tetragonal ZrPd2 (I4/mmm)
functional: the RPA on the volume (on r2SCAN's orbitals)
RPA atomic volume: 16.90 Å3/atom

tetragonal Ni2B (I4/mcm)
functional: the RPA on the volume (on r2SCAN's orbitals)
RPA atomic volume: 8.81 Å3/atom
observed: volume = 8.82 Å³/atom (diffraction)

tetragonal Hg6Tl (P4/mmm)
functional: the RPA on the volume (on r2SCAN's orbitals)
RPA atomic volume: 28.50 Å3/atom